* Co2Au3In2Bi [Pmm2]: DFT (LDA) near-Fermi-level density of states (DOS, window half-width ≈ 0.2 eV) 0.941 states/eV per atom, spin polarization near the Fermi level -57.94 %, maximum local spin moment 1.439 Bohr magnetons
* monoclinic V3Te4 [C2/m, no. 12], under +4.5% shear between [100] and [010]: BEEF-vdW near-Fermi-level density of states (DOS, window half-width ≈ 0.2 eV) 0.685 states/eV per atom, spin polarization near the Fermi level 17.38 %, maximum local spin moment 1.807 Bohr magnetons
* rhombohedral Pt2Cu3Ga2 [R3m, no. 160], uniaxial [0001] strain of -1.5%: WC near-Fermi-level density of states (DOS, window half-width ≈ 0.2 eV) 0.397 states/eV per atom
* orthorhombic TaPd3 [Pmmn, no. 59], with the lattice vectors of TaNi3: hybrid DFT (HSE06) near-Fermi-level density of states (DOS, window half-width ≈ 0.2 eV) 0.318 states/eV per atom
* trigonal TiPt2S2Se4 [P-3m1, no. 164]: rev-vdW-DF2 near-Fermi-level density of states (DOS, window half-width ≈ 0.2 eV) 0.362 states/eV per atom
* tetragonal Sr2Pt4AgSb3 [P-4m2, no. 115], uniaxial [001] strain of -3%: SCAN (remark: doubtful) near-Fermi-level density of states (DOS, window half-width ≈ 0.2 eV) 0.344 states/eV per atom
* tetragonal CoTi3Cu4 [P4mm, no. 99]: OFR2 near-Fermi-level density of states (DOS, window half-width ≈ 0.2 eV) 0.985 states/eV per atom
* trigonal Ag2PdAl3 [P3m1, no. 156]: DFT (r2SCAN) (remark: doubtful) near-Fermi-level density of states (DOS, window half-width ≈ 0.2 eV) 0.284 states/eV per atom
* rhombohedral ZnAl2C [R-3m, no. 166]: HISS near-Fermi-level density of states (DOS, window half-width ≈ 0.2 eV) 0.137 states/eV per atom
* tetragonal Nb5Se4 [I4/m, no. 87], under +1.5% shear between [001] and [100]: DFT (r2SCAN) near-Fermi-level density of states (DOS, window half-width ≈ 0.2 eV) 0.516 states/eV per atom, E_strain 1.010 meV/atom, shear stress 1.129 GPa
* WCrOs [Imma]: DFT (PBEsol) near-Fermi-level density of states (DOS, window half-width ≈ 0.2 eV) 0.904 states/eV per atom
* orthorhombic PtCu5 [Cmmm, no. 65], under 5 GPa: DFT (r2SCAN) near-Fermi-level density of states (DOS, window half-width ≈ 0.2 eV) 0.281 states/eV per atom, shear modulus (VRH average) 66.66 GPa, E_Hill 180.5 GPa, Poisson's ratio from the Hill-averaged bulk and shear moduli 0.354, polycrystalline P-wave velocity 4.960 km/s, polycrystalline transverse sound velocity 2.359 km/s
* YSc2S3 [P-3m1], -3% uniaxial strain along [11-20], other dimensions held: DFT (PBEsol) near-Fermi-level density of states (DOS, window half-width ≈ 0.2 eV) 0.444 states/eV per atom, E_strain 9.910 meV/atom, longitudinal stress in uniaxial tension (+) or compression (−) -5.844 GPa
* DyAuPd4 [F-43m]: rev-vdW-DF2+U+SOC near-Fermi-level density of states (DOS, window half-width ≈ 0.2 eV) 0.608 states/eV per atom, maximum local spin moment 4.886 Bohr magnetons, maximum absolute site-resolved orbital moment m_orb 2.143 Bohr magnetons
* rhombohedral InGeP [R3m, no. 160]: vdW-DF3-opt1 near-Fermi-level density of states (DOS, window half-width ≈ 0.2 eV) 0.307 states/eV per atom, Fermi velocity averaged over the Fermi surface 7.741 10⁵ m/s
* tetragonal RuCo3Pt2Ni2 [P-4m2, no. 115], under 4 GPa: hybrid DFT (HSE06) near-Fermi-level density of states (DOS, window half-width ≈ 0.2 eV) 0.292 states/eV per atom, spin polarization near the Fermi level -13.88 %, maximum local spin moment 2.236 Bohr magnetons
* La3B2C2N2 [C2/m]: AM05 near-Fermi-level density of states (DOS, window half-width ≈ 0.2 eV) 0.225 states/eV per atom
* tetragonal Mn4AuAl5 [P4/mmm, no. 123]: DFT (LDA) near-Fermi-level density of states (DOS, window half-width ≈ 0.2 eV) 0.552 states/eV per atom, spin polarization near the Fermi level -36.78 %, maximum local spin moment 2.066 Bohr magnetons, MAE per atom (> 0 for easy axis) 0.122 meV/atom, magneto-crystalline anisotropy energy (MAE) per volume (positive values favour an easy axis) 1.468 MJ/m³, orbital moment of the most magnetic element 0.049 Bohr magnetons
* tetragonal Cu2AuAl [P4/mmm, no. 123], with the lattice vectors of Pd2AuAl: HSE12s near-Fermi-level density of states (DOS, window half-width ≈ 0.2 eV) 0.236 states/eV per atom, Fermi velocity averaged over the Fermi surface 11.78 10⁵ m/s
* monoclinic TiAsSe4 [P2/m, no. 10]: r2SCAN+D3(BJ) near-Fermi-level density of states (DOS, window half-width ≈ 0.2 eV) 0.424 states/eV per atom
* hexagonal V3Nb3Ge2Si [P-62m, no. 189]: DFT (PBEsol) near-Fermi-level density of states (DOS, window half-width ≈ 0.2 eV) 0.887 states/eV per atom, spin polarization near the Fermi level -27.49 %, maximum local spin moment 0.769 Bohr magnetons
* RuCu3Al3 [R3m], +2% uniaxial strain along [11-20], other dimensions held: HISS near-Fermi-level density of states (DOS, window half-width ≈ 0.2 eV) 0.333 states/eV per atom, E_strain 3.673 meV/atom, longitudinal stress in uniaxial tension (+) or compression (−) 3.950 GPa
* orthorhombic NbMo2Ge2Si4 [Fmm2, no. 42]: DFT (r2SCAN) near-Fermi-level density of states (DOS, window half-width ≈ 0.2 eV) 0.303 states/eV per atom, shear modulus (VRH average) 153.4 GPa, E_Hill 362.6 GPa, Poisson's ratio from the Hill-averaged bulk and shear moduli 0.182, polycrystalline P-wave velocity 7.518 km/s, polycrystalline transverse sound velocity 4.686 km/s
* tetragonal V7Mn [I4/mmm, no. 139]: optB88-vdW near-Fermi-level density of states (DOS, window half-width ≈ 0.2 eV) 1.416 states/eV per atom
* tetragonal Nd2CuO4 [I4/mmm, no. 139]: N12 near-Fermi-level density of states (DOS, window half-width ≈ 0.2 eV) 1.283 states/eV per atom, spin polarization near the Fermi level 93.57 %, maximum local spin moment 2.828 Bohr magnetons [measured: ordered moment = 1.3 μB (for Nd, roughly, at 0.4 K, by neutron scattering, on a single crystal)]
* tetragonal Ti2CrAg [P4/mmm, no. 123]: revTPSS near-Fermi-level density of states (DOS, window half-width ≈ 0.2 eV) 0.909 states/eV per atom, Fermi velocity averaged over the Fermi surface 3.023 10⁵ m/s
* tetragonal CsAgF4 [P4/mmm, no. 123]: SCAN near-Fermi-level density of states (DOS, window half-width ≈ 0.2 eV) 0.200 states/eV per atom
* UCoGa5 [P4/mmm], +1% uniaxial strain along [001]: WC near-Fermi-level density of states (DOS, window half-width ≈ 0.2 eV) 0.695 states/eV per atom
* tetragonal TiZrCN [P4mm, no. 99]: hybrid DFT (HSE06) near-Fermi-level density of states (DOS, window half-width ≈ 0.2 eV) 0.174 states/eV per atom
* trigonal CoRuNiSi6 [P3m1, no. 156]: SCAN near-Fermi-level density of states (DOS, window half-width ≈ 0.2 eV) 0.324 states/eV per atom
* ScPtAu2 [P4/mmm], on the lattice of ScPtPd2: DFT (r2SCAN) near-Fermi-level density of states (DOS, window half-width ≈ 0.2 eV) 0.753 states/eV per atom, Fermi velocity averaged over the Fermi surface 3.195 10⁵ m/s
* cubic HfFe4Pd [F-43m, no. 216]: hybrid DFT (HSE06) near-Fermi-level density of states (DOS, window half-width ≈ 0.2 eV) 0.459 states/eV per atom, spin polarization near the Fermi level -27.03 %, shear modulus (VRH average) 73.13 GPa, E_Hill 186.9 GPa, stiffness matrix element C11 228.3 GPa, stiffness matrix element C12 96.00 GPa